First-principles data

[the study of a magnetic slab (r²SCAN)] Co₂SeS₃ (No. 148): increase in the most magnetic element's local moment at the surface = 0.01 Bohr magnetons
[HSE06 hybrid DFT] Sr3V2O8 (R-3m): calculated min. direct gap = 5.47 eV; vs observed: optical gap 3.75 eV (powder, diffuse reflectance edge)
[r2SCAN meta-GGA] W₃Ir₂Pt₃ (No. 38): atomic volume = 15.0 Å^3/atom
[r²SCAN+rVV10] Ni₂CrTh₄N₇ (No. 71), (001) slab: surface energy = 1.63 J/m2
[HSE06 hybrid DFT] Ca3CdO4 (I4/mmm): E_f = -2.52 eV per atom
[HSE06 hybrid DFT] Al₁₆P₈I₁₃Br₁₁ (No. 1): calculated min. direct gap = 3.33 eV
[r2SCAN meta-GGA] SbB₃O₆ (No. 146): E_f = -2.27 eV per atom
[r²SCANh] HgBe₃Te₄ (No. 215): E_f = -0.38 eV per atom
[r²SCAN+rVV10] BaSb₂Te₄ (No. 62), (100) slab: ionization potential (IP) = 4.39 eV
[derived from HSE06, and from the study of self-trapping (r²SCAN, with the carrier's self-interaction removed), with any spin-orbit correction] Bi2(SO4)3 (C2/c): calculated bandgap with any SOC correction, minus the depth of the hole polaron level = 1.62 eV
[r2SCAN meta-GGA] Ba2Ti7O10 (I4/mmm): D_calc = 5.27 g/cm³, energy relative to competing phases = 96 meV/atom, cohesive energy = 6.32 eV per atom, electronic DOS g(EF) = 0.39 per eV per atom
[r2SCAN meta-GGA] garnet-type Ca₃Dy₂Ge₃O₁₂ (remark: 4f moments left out): magnetization M = 0.00 μ_B/atom